DFT results

* Au2In3Sn (R3m), neutral Au-on-In antisite (site 1 of 3), 24-atom cell, from the pure elements: DFT (PBEsol) E_f 0.31 eV
* hausmannite (manganese(II,III) oxide): PBEsol+U (remark: not the ground state) max. atomic spin moment m_s 4.563 Bohr magnetons [experiment: ordered moment 4.2 μB (give or take 0.1, for Mn²⁺ on the tetrahedral site, the largest, at 10 K, by neutron diffraction, on a powder of the natural mineral)]
* NbPS (Immm), (001) surface, 17.8 Å film: DFT (LDA) density of states within about 0.2 eV of the Fermi energy 0.440 states/eV per atom
* L12 PdAu₃(111) surface (Pm3̄m), 9.5 Å film: DFT (PBEsol) (remark: doubtful: it includes the strain energy of another functional's geometry) γ_surf 1.18 J/m^2
* rhombohedral Ga₆P₅As (R3), Pb at the Ga position (site 3 of 4), 1 in 12: SevenNet-0+D3(BJ) (machine-learned potential) ΔE_sub 1.76 eV
* HgTe (mercury telluride), thin (110)-oriented layer, about 7 Å thick: HSE06@PBE calculated minimum direct band gap 1.291 eV
* orthorhombic Ag₅CuSn₂ (Pmm2), neutral missing Ag atom (site 2 of 3), 32-atom cell, from the pure elements: DFT (PBE) E_f 0.39 eV
* CdSiCTe (R3m), In substituting for Cd, 1 in 7: DFT (r2SCAN) ΔE_sub -0.68 eV
* trigonal Sn₃SeTe₂(101̄0) surface (P3̄m1), 15.1 Å film: LAK E_vac − E_VBM 4.09 eV
* trigonal BaSr₂Ti₃O₉ (P3̄m1): DFT (PBEsol) (remark: doubtful: it includes the strain energy of another functional's geometry) formation energy -3.21 eV/atom
* monoclinic NbAs₂ (niobium diarsenide) (C2/m), (100) slab, 4.0 Å film: DFT (PBEsol) (remark: doubtful: it includes the strain energy of another functional's geometry) γ_surf 1.23 J/m^2
* WC-type niobium nitride (P6̄m2), Ta at the Nb position, 1 in 18: DFT (r2SCAN) density of states within about 0.4 eV of the Fermi energy 0.119 states/eV per atom